Q: What does r²SCAN give for tetragonal BeLiGe (space group P4/nmm)?
A: The lowest principal resistivity ρ_min at room temperature (phonon scattering only) is 19.57 uOhm cm, the resistivity anisotropy ρ_max/ρ_min is 4.67, the ρph(77 K) from Ziman's formula with r2SCAN is 4.35 uOhm cm, the r2SCAN phonon-limited TCR at room temperature is 0.382 % per K, the Drude relaxation time at room temperature (r2SCAN) is 5.2 fs and the unscreened plasma frequency ωp from the r²SCAN functional is 5.95 eV.

Q: What does r²SCAN give for CsPb(CO3)F (space group P-6m2)?
A: The volume per atom is 18 Å³ per atom.
In experiments on it, the volume is 18.35 Å³/atom (293 K, diffraction).

Q: What does r2SCAN+rVV10 give for BeCdSi2As4 (space group I-4)?
A: The magnetization M is 0.0 μ_B/atom.

Task: estimate the HSE06+D3 result for SnICl (space group P21/c).
Answer: volume per atom 30 Å³ per atom

Q: What does r²SCAN give for cubic IrBaLiH₆ (space group F4̄3m)?
A: The magnetization M is 0.0 μ_B/atom.

Q: What does r2SCAN+rVV10 give for hexagonal PbCdBa (space group P6₃/mmc)?
A: The volume per atom is 35 Å³ per atom.

Q: What does GGA-PBEsol give for monoclinic Ir₂Y₆Br₇ (space group C2/m)?
A: The volume per atom is 27 Å³ per atom.

Task: estimate the r2SCAN+rVV10 result for rhombohedral InTl₃BrCl₃ (space group R3m) (remark: without LO-TO splitting).
Answer: highest Γ-point phonon frequency 134 1/cm

Q: What does a learned potential, Reuss's bound at 300 K, on a structure that the potential relaxed and DFT didn't give for orthorhombic BeB₂C₂ (space group Pbcm)?
A: The bulk modulus in the Reuss approximation at room temperature computed with a machine-learned force field is 147.8 GPa.

Task: estimate the r²SCAN result for cubic Rh₄Ca₃Ge₄ (space group I4̄3m).
Answer: mass density 6.32 g cm⁻³, energy relative to competing phases 19 meV/atom, cohesive energy of the solid 4.79 eV atom⁻¹ and density of states at the Fermi energy 0.38 per eV per atom

Q: What does PBEsol, quasi-harmonic to first order give for CsCl-type AgYb?
A: The αL (directional mean, 300 K, PBEsol) is 18.1 ×10⁻⁶ K⁻¹, the GGA-PBEsol mean Grüneisen coefficient at room temperature is 1.61 and the isochoric thermal pressure coefficient at room temperature calculated with the PBEsol functional is 2.99 MPa/K.

Q: What does r2SCAN+rVV10 give for monoclinic CsICl₄ (space group C2/c)?
A: The volume per atom is 33 Å³ per atom.

Q: What does r2SCAN with the coupling to phonons give for orthorhombic MoScB₄ (space group Immm)?
A: The γ (r2SCAN) is 6.82 mJ/(mol K²).

Task: estimate the an independent-particle absorption spectrum (r2SCAN, shifted to HSE06's gap) result for orthorhombic Cs₂SrN₁₂ (space group Cmcm).
Answer: Δn at 589 nm 0.434, 589 nm refractive index 1.83 and calculated blueshift of the optical absorption onset from the electronic band gap 0.13 eV

Task: estimate the r2SCAN, from the optical spectrum result for BaSr3As2 (space group P-3m1).
Answer: plasma frequency of the Drude term 1.92 eV

Q: What does r2SCAN+rVV10 give for monoclinic ordered BaHg₀.₅Cd₀.₅Te₂ (space group P2₁/m)?
A: The calculated band gap is 1.4 eV.

Task: estimate the r²SCAN result for LiBa2AgTe4 (space group P-4m2).
Answer: minimum plasma frequency over polarization directions 0.07 eV, fraction of incident solar radiation absorbed by a flat surface 56 %, LSPR quality factor −ε′/ε″ (λ = 633 nm) 0.00, optical reflectance for 633 nm light 17 % and daylight transmittance at a film thickness of 10 nm 85 %

Task: estimate the a calculation of effective masses (r2SCAN on HSE06's structure, without spin-orbit coupling) result for monoclinic Cd₃Na₂O₄ (space group Cm).
Answer: hole effective mass in the lightest direction 0.67 m_e, maximum eigenvalue of the hole effective-mass tensor 19.5 m_e, energy separation to the next band at the valence band maximum 0.15 eV, minimum interband spacing to the next-higher band over near-edge electron states 3.75 eV, closest approach in energy of the top valence band to the next lower band around the VBM 0.07 eV and r2SCAN mean effective mass m* of the heavier carrier type 1.77 m_e

Task: estimate the r²SCAN result for cubic GaCa (space group Pm3̄m).
Answer: mass density 3.75 g cm⁻³, energy relative to competing phases 59 meV/atom, cohesive energy of the solid 2.94 eV atom⁻¹ and density of states at the Fermi energy 0.43 per eV per atom

Q: What does vdW-DF3-opt2 give for orthorhombic KF₅ (space group Fmm2)?
A: The volume per atom is 15 Å³ per atom.

Task: estimate the r2SCAN+rVV10 result for rhombohedral Sc₂O₃ (scandium(III) oxide) (space group R3̄c).
Answer: magnetization M 0.0 μ_B/atom

Q: What does r²SCAN give for orthorhombic MoCaO₃ (space group Imma)?
A: The volume per atom is 12 Å³ per atom.
As measured, MoCaO3 (Pnma) has a volume of 11.84 Å³/atom (diffraction).

Q: What does r²SCAN give for hexagonal Ag₂PdNiSr₄ (space group P6̄m2)?
A: The volume per atom is 34 Å³ per atom.

Task: estimate the GGA-PBEsol result for orthorhombic Be₃Rh (space group Pmmn).
Answer: magnetization M 0.0 μ_B/atom